DFT results

δ-NbH2
functional: DFT (PBEsol)
remark: without LO-TO splitting
ω_max(Γ): 1300 cm^-1

antifluorite Na2Se
functional: DFT (PBEsol)
average electron effective mass: 0.23 m_0

CoAgAl3 in No. 156
functional: DFT (PBEsol)
elastic stiffness constant C33: 250.1 GPa
elastic stiffness constant C44: 73.18 GPa
free-carrier plasma energy averaged over all directions: 4.584 eV
Drude ħω_p (ab-plane component): 5.012 eV
ω_p ∥ c: 3.580 eV
(ρλ)_avg over directions: 16.47 10⁻¹⁶ Ω m²

TiGe in No. 194
functional: DFT (r2SCAN)
remark: doubtful
Fermi velocity averaged over the Fermi surface: 3.041 10⁵ m/s

MgHgSe2 in No. 160
functional: WC
computed E_gap: 0.18 eV

Cr3Si-type Nb3Sb, -1.2% uniaxial strain along [001]
functional: DFT (PBE)
strain energy: 2.268 meV atom⁻¹
uniaxial stress σ (positive in tension): -3.221 GPa

NbW3 in No. 225
functional: DFT (PBE)
remark: doubtful: it includes the strain energy of another functional's geometry
mixing energy relative to Nb and W in the Im-3m structure: -59.07 meV atom⁻¹

InAlN2 in No. 160, +3% biaxial strain in the (0001) plane
functional: DFT (PBEsol)
harmonic mean of the directional hole effective masses: 0.308 m_0
Hill shear modulus: 73.02 GPa
Young's modulus E in the Hill approximation: 185.5 GPa
elastic stiffness constant C11: 240.1 GPa
elastic stiffness constant C12: 74.76 GPa

vacancy-ordered double perovskite Rb2SnCl6 in Fm-3m, at 2 GPa
functional: HSE06@PBE
computed minimum direct energy gap: 3.714 eV
experiment: Rb2SnCl6 (Fm-3m) at ambient pressure: optical gap = 4.42 eV (powder, diffuse reflectance)

Ta2NbN3 in No. 189
functional: DFT (PBEsol)
basal-plane ρ_e-ph at 300 K: 13.08 μΩ·cm
c-axis ρ_e-ph at 300 K: 13.16 μΩ·cm
total EPC strength λ: 0.129
electronic mean free path ℓ at 300 K: 28.36 nm

wurtzite LiI, +1.5% shear strain between [11-20] and [0001]
functional: HSE06@PBE
computed minimum direct energy gap: 5.295 eV
experiment: LiI (P63mc): optical gap = 6.12 eV (film, exciton spectrum)

MAX-phase Ti2CGe
functional: DFT (PBEsol)
V/N: 13.0 Å³/atom

CdMg2N2 in P-3m1
functional: DFT (PBEsol)
V/N: 12.6 Å³/atom

TiSiC2 in P-4m2
functional: DFT (PBEsol)
elastic stiffness constant C13: 138.6 GPa
elastic stiffness constant C33: 300.9 GPa
elastic stiffness constant C44: 47.11 GPa
Poisson's ratio (Voigt–Reuss–Hill average): 0.363
polycrystalline longitudinal elastic wave velocity v_l: 8.627 km s⁻¹
polycrystalline transverse sound velocity: 3.994 km s⁻¹

Pb2ZnTe3 in P-3m1
functional: DFT-LDA
computed E_gap: 0.00 eV

diamond-cubic Ge in Fd-3m, -0.75% biaxial strain in the (001) plane
functional: PW91
computed E_gap: 0.00 eV

cristobalite-type BPO4, +0.5% biaxial strain in the (001) plane
functional: DFT-LDA
average electron effective mass: 0.66 m_0

B2 MgAg in Pm-3m, at 15 GPa
functional: EAM (force field)
V/N: 17.0 Å³/atom
experiment: MgAg (Pm-3m) at ambient pressure: volume = 18.00 Å³/atom (diffraction)

Ru3Mo in No. 123, on the lattice of W3Mo
functional: CHGNet 0.3.0 (machine-learned potential)
bulk elastic modulus: 186 GPa

MgCd2Te3 in No. 156
functional: PET-OMAD-S (machine-learned potential)
formation enthalpy: -0.53 eV/atom

SnGeO4 in No. 119, -1.5% biaxial strain in the (100) plane
functional: DFT (PBEsol)
bulk elastic modulus: 176 GPa

A15 Ti3Pt
functional: DFT (PBEsol)
lattice parameter a: 4.979 Å
mass density: 9.115 g/cc
nearest-neighbor distance averaged over all atoms: 2.563 Å
experiment: a = 5.03 Å (consensus of five earlier reports)

α-Ti in No. 194, +1.6% biaxial strain in the (0001) plane, other dimensions held
functional: DFT (r2SCAN)
DOS near E_F (about ±0.2 eV): 0.930 states/eV per atom
Fermi velocity averaged over the Fermi surface: 3.122 10⁵ m/s
free-carrier plasma energy averaged over all directions: 3.858 eV
Drude ħω_p (ab-plane component): 3.843 eV
ω_p ∥ c: 3.889 eV
(ρλ)_avg over directions: 12.19 10⁻¹⁶ Ω m²
experiment: unstrained Ti (P63/mmc): plasma energy = 2.52 eV (Drude fit by eye to infrared optical constants)

Zr2Ag in No. 139, +1.5% biaxial strain in the (001) plane, other dimensions held
functional: LDA (VWN)
computed E_gap: 0.00 eV

trigonal SrGe2
functional: DFT (PBEsol)
elastic stiffness constant C44: 40.42 GPa
Poisson's ratio (Voigt–Reuss–Hill average): 0.256
polycrystalline longitudinal elastic wave velocity v_l: 4.173 km s⁻¹
polycrystalline transverse sound velocity: 2.391 km s⁻¹
elastic Debye temperature θ_D: 271.4 K

ZnHgSeTe in R3m
functional: DFT (PBEsol)
mass density: 6.920 g/cc
nearest-neighbor distance averaged over all atoms: 2.593 Å
lattice parameter a: 4.291 Å
c-axis length: 21.34 Å
⟨d⟩ from the Zn site to its 4 NNs: 2.576 Å

FeAs2 in Pnnm, +3% uniaxial strain along [100], other dimensions held
functional: DFT (PBEsol)
computed E_gap: 0.16 eV
experiment: unstrained FeAs2 (marcasite/loellingite type, Pnnm): band gap = 0.22 eV (thermal gap, from slope Eg/2kT, intrinsic above 170 K, resistivity vs temperature)

BeTe in No. 216, -2% uniaxial strain along [111]
functional: GW (G0W0@PBE)
computed E_gap: 2.56 eV
experiment: unstrained BeTe (F-43m): band gap = 2.8 eV (indirect)

TiRu2Ta in No. 123
functional: DFT (r2SCAN)
elastic stiffness constant C13: 198.8 GPa
elastic stiffness constant C33: 354.5 GPa
elastic stiffness constant C44: 95.27 GPa
Poisson's ratio (Voigt–Reuss–Hill average): 0.338
polycrystalline longitudinal elastic wave velocity v_l: 5.598 km s⁻¹
polycrystalline transverse sound velocity: 2.772 km s⁻¹

B1 LaP, +0.75% uniaxial strain along [001]
functional: MACE-MPA-0 (machine-learned potential)
V/N: 27.9 Å³/atom
experiment: unstrained LaP (Fm-3m): volume = 27.18 Å³/atom (diffraction)

TiNb2B6 in No. 166
functional: DFT (r2SCAN)
remark: doubtful
DOS near E_F (about ±0.4 eV): 0.237 states/eV per atom

TiTaC2 in No. 123
functional: DFT (r2SCAN)
V/N: 10.7 Å³/atom